Calculated properties

PBEsol run on SnGe [R3m], (0001) in-plane biaxial strain of +3% finished: volume = 30.0 A^3/atom
PBEsol run on LaYAl2O6 [Imm2], -3% uniaxial strain along [001] finished: longest Al bond length in the first coordination shell = 1.939 angstrom, strain averaged over the two transverse directions = 0.841 %
PBE run on VO2 [P21/c] finished: volume = 9.4 A^3/atom [measured: volume = 9.79 Å³/atom (diffraction)]
PBEsol run on CsCl-type RuAl, uniaxial strain ∥ [111]: +2% finished: volume = 13.4 A^3/atom [measured: unstrained RuAl (Pm-3m): volume = 13.39 Å³/atom (diffraction)]
MACE-MPA-0 (machine-learned potential) run on SrCeO3 [P3m1] finished: E_f = -3.27 eV atom⁻¹ [measured: SrCeO3 (Pnma): formation enthalpy = -1687 kJ/mol (298.15 K, solution calorimetry in HCl + KI)]
MACE-MPA-0 (machine-learned potential) run on TaNb5C6 [P-6] finished: bulk modulus K = 264 GPa
PBEsol run on Co2Pt3Si10 [I4/mmm], (001) in-plane biaxial strain of +2.4% finished: volume = 14.7 A^3/atom
revPBE run on MnSe2 [Pa-3] finished: density of states within about 0.4 eV of the Fermi energy = 0.618 states/eV per atom, DOS spin polarization near EF = -83.63 %, largest single-site spin moment (m_max) = 1.148 μB [measured: MnSe2 (cubic, Pa-3): ordered moment = 5 μB (for Mn, 4.2 K)]